Si₈C₇Ge (P3m1, No. 156) | rev-vdW-DF2 | volume 11.9 Å³ per atom
Cd₄Mg₃ZnTe₈ (I4̄m2, No. 119) | MACE-MPA-0+D3(BJ) (machine-learned potential) | volume 33.5 Å³ per atom
InScPI (P4mm, No. 99), pressurized to 1.5 GPa | rev-vdW-DF2 | volume 28.2 Å³ per atom
KYSn₂O₆ (Amm2, No. 38), input structure: Amm2 (No. 38) | r2SCAN meta-GGA | volume 13.3 Å³ per atom
hcp Cd, +1.5% axial strain in the [112̄0] direction | DFT (PBE) | volume 22.0 Å³ per atom; vs experiment: unstrained Cd (P63/mmc): volume = 21.59 Å³/atom (diffraction)
Mg₄SeTe₃ (P4̄m2, No. 115) | DFT (PBEsol) | volume 31.4 Å³ per atom
4H-Si | PET-MAD-S 1.6 (machine-learned potential) | volume 20.2 Å³ per atom; vs experiment: Si (Fd-3m): volume = 20.02 Å³/atom (298 K, diffraction)
PtCu₅Al₂ (R3̄m, No. 166) | EAM (force field) | volume 12.9 Å³ per atom
Ag5CuSn2 (Pmm2), -1% uniaxial strain along [010] | PW91 | volume 18.8 Å³ per atom
Ta₂NbC₃ (P6̄m2, No. 187), -1% axial strain in the [0001] direction | r2SCAN meta-GGA | volume 13.1 Å³ per atom
Sr₂HfSnO₆ (P4/mmm, No. 123), pressurized to 9 GPa | PET-MAD-S 1.6 (machine-learned potential) | volume 13.0 Å³ per atom
Mg3Zn2O5 (I4/mmm) | PET-OMat-S (machine-learned potential) | volume 9.9 Å³ per atom